Ge3SSe2 (P-3m1) / LDA / cell volume per atom 20.2 A^3/atom
MgCd2Se2Te (P3m1) / GGA-PBE / theoretical band gap 0.69 eV
Sn<sub>2</sub>S<sub>3</sub>Se (Pmc2<sub>1</sub>), uniaxially strained by -1.2% along [010] / PBE+D3(BJ) / length of lattice vector a 3.721 angstrom / lattice constant b 6.337 angstrom / cell length c 11.86 angstrom / crystal density 4.898 g/cm^3 / nearest-neighbor distance averaged over all atoms 2.592 angstrom / minimum first-shell distance around S 2.565 angstrom
SnGeBi<sub>4</sub>Se<sub>8</sub>, free-standing 2D crystal, -1.2% in-plane biaxial strain / GGA-PBEsol (remark: doubtful: the k-mesh, or the interpolation on it, may be too coarse) / workfunction 5.44 eV
TiMo3S6Se2, sheet, +1% biaxial strain in its plane / PET-OMat-S (machine-learned potential) / E<sub>strained</sub> − E<sub>unstrained</sub> 2.234 meV/atom / average in-plane stress σ<sub>2D</sub> (+ tensile, − compressive) 1.178 N/m
ferroelectric LiNbO3 (R3c) / GGA-PBE / cell volume per atom 10.9 A^3/atom; vs experiment: volume = 10.61 Å³/atom (293 K, diffraction)
In2SeS (P-3m1) / PBE+D3(BJ) / harmonic mean of the directional hole effective masses 0.190 mₑ
In<sub>5</sub>Sb<sub>4</sub>As (R3m), with the lattice vectors of Ga<sub>5</sub>Sb<sub>4</sub>As / PBE+D3(BJ) (remark: doubtful) / electronic DOS in a window of about ±0.2 eV centered on the Fermi energy 0.024 states/eV per atom
SnInCuO<sub>4</sub> (Pmc2<sub>1</sub>) / LDA+U / electronic DOS in a window of about ±0.4 eV centered on the Fermi energy 0.143 states/eV per atom
Al2Ru (Fm-3m), on the lattice of Al2Cu / PBEsol+SOC / theoretical band gap 0.00 eV; vs experiment: unstrained Al2Ru (Fddd): band gap = 0.3 eV (polycrystal, 95% dense, Arrhenius fit of resistivity above 500 K)
Nb<sub>2</sub>Pd<sub>3</sub>Se<sub>8</sub> (Pbam), uniaxially strained by -3.6% along [100] / GGA-PBEsol (remark: doubtful: the k-points may have missed a band edge, or a crossing of bands) / harmonic mean of the directional hole effective masses 0.852 mₑ
Sn<sub>2</sub>CdMgO<sub>6</sub> (R3), (0001) biaxial strain, ε = +2% / GGA-PBEsol (remark: doubtful) / harmonic mean of the directional hole effective masses 2.220 mₑ
Pb<sub>4</sub>SSe<sub>2</sub>Te (P3m1) / GGA-PBEsol / conduction-band effective mass 0.56 mₑ
Ni4Si3Ge (Pm) / GGA-PBE / cell volume per atom 12.6 A^3/atom
Ge3Sb4 (Fd-3m) / GGA-PBE / cell volume per atom 29.4 A^3/atom
Co<sub>8</sub>NbTi<sub>3</sub> (P-4m2), uniaxially strained by +1% along [110] / GGA-PBEsol / electronic DOS in a window of about ±0.4 eV centered on the Fermi energy 1.429 states/eV per atom / E<sub>strained</sub> − E<sub>unstrained</sub> 0.892 meV/atom / uniaxial stress σ (positive in tension) 2.619 GPa